We ran HSE on RuSi in F-43m (remark: doubtful: the step to a band edge, which was taken from another method's bands, may not hold here) and found that its theoretical energy gap is 0.56 eV. In the lab, RuSi (P213) shows a band gap of 0.31 eV (activated resistivity). We ran PET-MAD-S 1.6 (machine-learned potential) on Ga3NAsSb in P3m1 (remark: without LO-TO splitting) and found that its highest-frequency Γ mode without LO–TO splitting is 617 cm^-1. When SnGePb6 in P-42m is calculated with LDA, the D(E) averaged from about 0.2 eV below to about 0.2 eV above E_F is 0.261 states/eV per atom. We ran GGA-PBEsol on MoIrCoNi in Pmmm (+4.5% shear strain between [100] and [001]) and found that its average distance from each atom to its closest neighbor is 2.552 Å, its minimum first-shell coordination distance d_min of Ir is 2.552 Å and its longest Ir–neighbour distance in the first coordination sphere is 2.669 Å. When CuRh2Se4 in Fd-3m, #227 (ε_biax = +1.6% in the (001) plane, all other strains zero) is calculated with MACE-MPA-0 (machine-learned potential), the elastic strain energy is 6.052 meV/atom and the mean in-plane stress σ_∥ (positive = tensile) is 2.876 GPa. We ran GGA-PBEsol on AlScFe2O6 in R3, #146 (remark: doubtful) and found that its hole eff. mass (directional harmonic avg.) is 2.448 mₑ. When TiSi2O6 in C2, #5 ((001) biaxial strain, ε = +0.8%) is calculated with GGA-PBEsol, the longest Si–neighbour distance in the first coordination sphere is 1.631 Å and the strain along the (001) plane normal is -0.154 %. When Fe3SnSi in R3m is calculated with PET-OMat-S (machine-learned potential), the G_VRH is 58.10 GPa, the Young's modulus (Voigt–Reuss–Hill average) is 149.1 GPa, the c11 is 222.7 GPa, the c12 is 101.4 GPa, the c13 is 51.49 GPa and the c33 is 192.0 GPa.